DFT results

tetragonal GaAl2P2Sb in I-4m2, indium-on-gallium substitution (In_Ga), site fraction 1/5 | hybrid DFT (HSE06) | calculated largest energy gap near the Fermi level 1.639 eV | calculated energy of the lowest unoccupied state relative to the highest occupied state 1.639 eV
KHClI in Pm | hybrid DFT (HSE06) | calculated largest energy gap near the Fermi level 4.877 eV | calculated energy of the lowest unoccupied state relative to the highest occupied state 4.877 eV
delafossite CuGaO2 in R-3m, phosphorus-on-copper substitution (P_Cu), P doping level: 25% | hybrid DFT (HSE06) | calculated largest energy gap near the Fermi level 1.237 eV | calculated energy of the lowest unoccupied state relative to the highest occupied state 0.000 eV; vs experimental value: undoped CuGaO2 (R-3m): band gap 2.55 eV (powder, optical absorption)
scrutinyite (PbO2), carbon-on-oxygen substitution (C_O), site fraction 1/16 | optB86b-vdW | calculated largest energy gap near the Fermi level 0.351 eV | calculated energy of the lowest unoccupied state relative to the highest occupied state 0.351 eV; vs experimental value: undoped PbO2 (β, P42/mnm): optical gap 1.7 eV
MgPb4S2Se3 in Cm, Bi substituting for Pb (site 4 of 4), 1 in 12 | hybrid DFT (HSE06) | calculated largest energy gap near the Fermi level 0.422 eV | calculated energy of the lowest unoccupied state relative to the highest occupied state 0.000 eV
trigonal Ba3SrNb2O9 (barium strontium niobium oxide) in P-3m1 | hybrid DFT (HSE06) | calculated largest energy gap near the Fermi level 4.449 eV | calculated energy of the lowest unoccupied state relative to the highest occupied state 4.449 eV
orthorhombic Y4S3O4 in Amm2 | CAM-B3LYP | calculated largest energy gap near the Fermi level 6.046 eV | calculated energy of the lowest unoccupied state relative to the highest occupied state 6.046 eV
monoclinic Zn6SSe2Te3 in Pm, neutral selenium vacancy (V_Se) (site 1 of 2), 24-atom simulation cell | DFT (r2SCAN) | calculated largest energy gap near the Fermi level 1.564 eV | calculated energy of the lowest unoccupied state relative to the highest occupied state 1.564 eV